compound; space group; system; theory; result; experimental value
InGa3Te3S; P3m1; (0001) in-plane biaxial strain of +1%; HSE06+D3; "calculated Eg^dir 1.124 eV; ΔE vs. the undeformed cell 1.575 meV/atom; average in-plane stress (tensile positive) 0.897 GPa"; -
CuAlSe2; Pm; at 0.5 GPa; rVV10; calculated Eg^dir 0.764 eV; CuAlSe2 (I-42d) at ambient pressure: band gap = 2.5 eV (optical absorption and thermoreflectance)